Simulation summary

orthorhombic Ta2VC3 (Immm) / DFT-PBE / density of states within about 0.2 eV of the Fermi level: 0.416 states/eV per atom
TiGeSi, slab model of the (001) surface, ca. 9 Å thick, in the ordered crystal's own setting, outermost Ge sites occupied by C / DFT-PBEsol / density of states within about 0.2 eV of the Fermi level: 0.452 states/eV per atom
hcp Ag (0001), 9.6 Å thick / SCC-DFTB (tight binding) / density of states within about 0.2 eV of the Fermi level: 0.363 states/eV per atom
InBi, slab model of the (100) surface, about 10 Å thick, with antimony in place of the outermost bismuth / DFT-PBE / density of states within about 0.2 eV of the Fermi level: 0.345 states/eV per atom
Zr4AlPb (P-6m2), (11-20) surface, 5.0 Å film / DFT-PBEsol / density of states within about 0.2 eV of the Fermi level: 1.387 states/eV per atom
HfZr3N4 (P-6m2), (11-20) surface, 6.3 Å film / vdW-DF / density of states within about 0.2 eV of the Fermi level: 0.580 states/eV per atom
L10 PtFe / AM05 / density of states within about 0.2 eV of the Fermi level: 0.653 states/eV per atom / mean Fermi velocity: 5.121 10⁵ m/s / spin polarisation near the Fermi level: -38.88 % / largest spin moment on one atom: 2.907 μB; vs measured: ordered moment 2.8 μB (for Fe, by neutron diffraction, on a bulk sample)
Mo (Im-3m), (001) surface, 11.1 Å film / DFT (LDA) / density of states within about 0.2 eV of the Fermi level: 0.984 states/eV per atom
SrAl4 (I4/mmm), (100) surface, 13.2 Å film / DFT (LDA) / density of states within about 0.2 eV of the Fermi level: 0.313 states/eV per atom
Heusler Co2MnSi (110), 7.8 Å thick / DFT-PBE / density of states within about 0.2 eV of the Fermi level: 0.666 states/eV per atom / spin polarisation near the Fermi level: 19.60 % / largest spin moment on one atom: 3.315 μB
orthorhombic Nb2V2CN3 (Imm2) / DFT-PBE / density of states within about 0.2 eV of the Fermi level: 0.499 states/eV per atom
Fe2P-type Pt2Ge (10-10) (P-62m), 5.9 Å thick / PW91 / density of states within about 0.2 eV of the Fermi level: 0.487 states/eV per atom
orthorhombic ordered Ta0.5Nb0.5 (010) (Cmmm), 18.6 Å thick / DFT-PBEsol / density of states within about 0.2 eV of the Fermi level: 1.279 states/eV per atom
AuCuSn8 (C222), (100) surface, 6.4 Å film / DFT-PBEsol (remark: doubtful) / density of states within about 0.2 eV of the Fermi level: 0.385 states/eV per atom
PtPdSi (C2/m) / DFT (r2SCAN) / density of states within about 0.2 eV of the Fermi level: 0.296 states/eV per atom
Hf5Te4 (I4/m) / DFT-PBE / density of states within about 0.2 eV of the Fermi level: 0.546 states/eV per atom
orthorhombic InSb (010) (Pmmn), 6.1 Å thick / WC / density of states within about 0.2 eV of the Fermi level: 0.703 states/eV per atom
orthorhombic Ni2GaBi (100) (Pmn2_1), 8.1 Å thick / vdW-DF-C09 / density of states within about 0.2 eV of the Fermi level: 0.688 states/eV per atom
B2 RuAl (Pm-3m), (110) surface, 8.5 Å film / DFT-PBEsol / density of states within about 0.2 eV of the Fermi level: 0.876 states/eV per atom
trigonal CuSb2GaSe5 (P3m1), free-standing 2D crystal, thickness 1 layer / DFT-PBE / density of states within about 0.2 eV of the Fermi level: 0.202 states/eV per atom
orthorhombic PtNiGe2 (Pmn2_1) / RPBE / density of states within about 0.2 eV of the Fermi level: 0.328 states/eV per atom
hexagonal Cu3Ga (0001) (P6_3/mmc), 4.3 Å thick / DFT-PBE (remark: doubtful) / density of states within about 0.2 eV of the Fermi level: 0.275 states/eV per atom
tetragonal Zr2Fe (I4/mcm) / r2SCAN+rVV10 / density of states within about 0.2 eV of the Fermi level: 0.872 states/eV per atom
rhombohedral ScTaC2 (R-3m) / DFT-PBEsol / density of states within about 0.2 eV of the Fermi level: 0.149 states/eV per atom / shear modulus (Hill average): 183.1 GPa / Young's modulus (Hill average): 440.2 GPa / elastic constant C11: 498.3 GPa / elastic constant C12: 120.3 GPa / elastic constant C13: 131.8 GPa
Ti2HfCN2 (I4/mmm) / RPBE / density of states within about 0.2 eV of the Fermi level: 0.364 states/eV per atom
TiSb2, slab model of the (101) surface, about 11 Å thick, with lead in place of the outermost antimony / DFT-PBE / density of states within about 0.2 eV of the Fermi level: 0.644 states/eV per atom
monoclinic HfNbSe4 (P2/m), free-standing 2D crystal, thickness 1 layer / LDA (VWN) (remark: doubtful) / density of states within about 0.2 eV of the Fermi level: 0.468 states/eV per atom
tetragonal AgCuSn (001) (I4/mmm), 12.8 Å thick / DFT-PBE (remark: doubtful) / density of states within about 0.2 eV of the Fermi level: 0.355 states/eV per atom
orthorhombic Pd2InSb (100) (Pmma), 10.5 Å thick / DFT (r2SCAN) / density of states within about 0.2 eV of the Fermi level: 0.312 states/eV per atom
trigonal SnTaVS6 (P312) / PBE+D3(BJ) / density of states within about 0.2 eV of the Fermi level: 0.524 states/eV per atom / spin polarisation near the Fermi level: 59.24 % / largest spin moment on one atom: 1.235 μB
C49 ZrSi2 (110), 10.7 Å thick / DFT-PBE / density of states within about 0.2 eV of the Fermi level: 0.356 states/eV per atom
L12 TiZn3 (111) (Pm-3m), 13.4 Å thick / RPBE / density of states within about 0.2 eV of the Fermi level: 0.763 states/eV per atom